Computed values

Formula	Space group	System	Theory	Remark	Calculated band gap [eV]	lab value
Pd3Cu2	C2/m	-	r2SCAN	-	0.00	-
Rb2PdH2	I4/mmm	-	LC-ωPBE	-	5.99	-
KHSe3	P-1	(001) surface, thickness t = 12.6 Å	PBEsol	-	0.95	-
Ta4Mo	I4/mmm	(101) surface, thickness t = 9.5 Å	HSE06	-	0.00	-
Fe3Ir8	-	slab cut parallel to the (100) plane, parent-cubic {510} orientation, thickness of about 8 Å, with replacement of the outermost iridium by rhodium	HSE06	-	0.00	-
ScAlGe	C2/m	(100) surface, thickness t = 16.4 Å	HSE06	-	0.00	-
RuAg2O2F4	C2/m	-	PBEsol+DMFT	-	0.56	-
Na3Ba3AsSb2	P-62m	-	mBJ	-	1.33	-
VNbO4	Cmm2	(100) surface, thickness t = 6.6 Å	PBEsol	-	0.00	-
Sc6Cu5Zn	Cmmm	-	HSE06	-	0.00	-
strontium zirconate	Pmc21	-	DD-r²SCANH	-	5.70	-
LiBaBiCl6	P312	-	HSE06	-	4.95	-
NaLiCuF6	P312	(11-20) surface, thickness t = 5.0 Å	HSE03	-	3.66	-
LaSc5Rh4	P4/mmm	(101) surface, thickness t = 12.6 Å	optB88-vdW	-	0.00	-
MnCo4Al3	R-3m	-	HISS	-	0.00	-
WMo2O8	P-3m1	2D form, 2-layer slab	HSE06	-	0.00	-
Zr2ZnAl	I4/mmm	(100) surface, 4.3 Å film	LDA	-	0.00	-
Cs2AuH5	I4mm	(100) surface, 15.5 Å film	HSEsol	-	2.24	-
CoNi3Cu6	C2	-	HSE06	-	0.00	-
CdHfF6	-	slab cut parallel to the (001) plane, ~8 Å thick, outermost F replaced by Br	r2SCAN	-	3.70	-
silver nickelate	C2/c	-	HSE06	doubtful	0.69	-
Sr2SnO4	Cmce	-	MGGAC	-	4.15	optical gap = 4.6 eV (roughly, at an unstated temperature, by optical absorption)
Li2H6SO3	Amm2	-	r²SCAN+D3(BJ)	-	3.85	-
thallium fluoride	-	slab cut parallel to the (010) plane, ~9 Å thick, outermost Tl replaced by In	HSE06	-	2.95	-